Compound, Symmetry, Case, Method, Remark, Result, measured
Ga2AlN3, P3m1, -, PBE, -, lattice constant a 3.188 angstrom; lattice parameter c 15.52 angstrom, -
ordered Ge0.5Si0.5O2 (100) surface, Cmmm, 12.1 Å film, HSE06@PBE, -, computed energy gap 4.80 eV, -
GaAl2As3, P3m1, "V_Ga^{×}, under +1% of biaxial strain in the (0001) plane ({111} on the underlying cubic axes), 54-atom cell, from the pure elements", PET-OMat-S+D3(BJ) (machine-learned potential), -, E_form 3.39 eV, -
CoRuSi4, P4/mmm, -, PBE, -, mean atomic volume 14.0 Å3/atom, -
Nb4AsN3, C2, -, PET-MAD-S 1.6 (machine-learned potential), -, bulk modulus B 245 GPa, -
MgScAlO4, R3m, "Ge substituting for Al, under +0.5% of biaxial strain in the (0001) plane (on the ordered crystal's own axes), 1 in 4", PBE, doubtful, cell spin magnetic moment 0.122 μB; maximum local spin moment 0.036 μB, -
zabuyelite (Li2CO3), C2/c, -, HSE06@PBE, -, computed largest energy gap near the Fermi level 7.224 eV; computed energy of the lowest unoccupied state relative to the highest occupied state 7.224 eV, "optical gap = 7.5 eV (roughly, between 7.1 and 7.6 eV by the onset's assumed shape, at 295 K, by reflection electron energy loss spectroscopy)"
Rb2NiF6, Fm-3m, "(110) surface, 11.9 Å film", PBE, -, valence band maximum below the vacuum level 7.79 eV, -
rhombohedral BiI3, -, "2D sheet, 1 layer", SevenNet-0+D3(BJ) (machine-learned potential), -, cleaving energy 0.20 J m⁻², -
WO2, R3m, "2D sheet, 1 layer", PBE+D3(BJ), -, valence band maximum below the vacuum level 6.42 eV, -
half-Heusler NiMnSb (110) surface, -, 4.1 Å film, PET-OMat-S (machine-learned potential), -, γ_surf 1.18 J m⁻², -
rock-salt ScN (001) surface, -, 13.6 Å film, PBEsol, -, DOS within ~0.2 eV of EF 0.015 states/eV per atom, -
Al2AsSb, R3m, "(11-20) surface, 6.3 Å film", LAK, -, valence band maximum below the vacuum level 5.27 eV, -
Pd6GeSi2, P3, "Al substituting for Si (site 1 of 2), 1 in 6", PET-OMat-S (machine-learned potential), -, substitutional energy -0.41 eV, -
fluorite-type PtSn2 (111) surface, -, 11.2 Å film, PBEsol, -, work function Φ 4.19 eV, -
TiTa2N3, I4/mmm, "V_N^{×} (next to 5 Ta and 1 Ti), 30-atom cell", r²SCAN, -, DOS within ~0.4 eV of EF 0.365 states/eV per atom, -
Si3CGe2, P3m1, "(11-20) surface, 5.5 Å film", PBEsol, -, work function Φ 4.84 eV, -
VTaC2, I41/amd, "W_Ta, 1 in 8", PET-OMat-S (machine-learned potential), -, substitutional energy 1.35 eV, -
Pb3HgSeTe3, Amm2, -, PBEsol, -, mean atomic volume 31.8 Å3/atom, -
M'-YTaO4, -, "Li_i^{×}, 24-atom cell, from the pure elements", PBEsol, doubtful: it includes the strain energy of another functional's geometry, E_form 0.73 eV, -
YAlO3, R32, "V_Al^{×}, 40-atom cell", PBE0, -, computed largest energy gap near the Fermi level 4.298 eV; computed energy of the lowest unoccupied state relative to the highest occupied state 1.372 eV; cell spin magnetic moment 3 μB; maximum local spin moment 0.545 μB, -
corundum-type Rh2O3 (0001) surface, -, 9.3 Å film, r²SCAN, doubtful: it includes the strain energy of another functional's geometry, γ_surf 1.57 J m⁻², -
NbCrGe, P-62m, -, PET-OMat-S (machine-learned potential), -, formation energy from the elements -0.28 eV atom⁻¹, -
CdHgSe2, P3m1, "(11-20) surface, 8.8 Å film", MACE-MPA-0 (machine-learned potential), -, γ_surf 0.16 J m⁻², -
epsilon-Cu3Sb, Pmmn, -, PW91, -, DOS within ~0.2 eV of EF 0.308 states/eV per atom, -
InGaN2, R-3m, "(11-20) surface, 9.4 Å film", r²SCAN, -, γ_surf 1.58 J m⁻², -
In2Ga2AlP5, Cm, -, PET-OMat-S (machine-learned potential), -, elastic Debye temperature θD 368.4 K, -
corundum-type In2O3, R-3c, "(10-11) surface, 4.6 Å film", RPBE, -, E_vac − E_CBM 4.66 eV, In2O3 (Ia-3): electron affinity = 4.5 eV
SnSi2Ge3, P3m1, "In substituting for Si (site 2 of 2), 1 in 8", PBEsol, -, substitutional energy 0.32 eV, -
Ga3PAs2, Cm, "N substituting for P, 1 in 6", PET-OMat-S (machine-learned potential), -, substitutional energy 1.11 eV, -
C15 HfV2, Fd-3m, "W substituting for V, 1 in 16", r²SCAN, -, substitutional energy -0.74 eV, -
Ni2B (101) surface, I4/mcm, 6.5 Å film, PBE, -, work function Φ 4.85 eV, -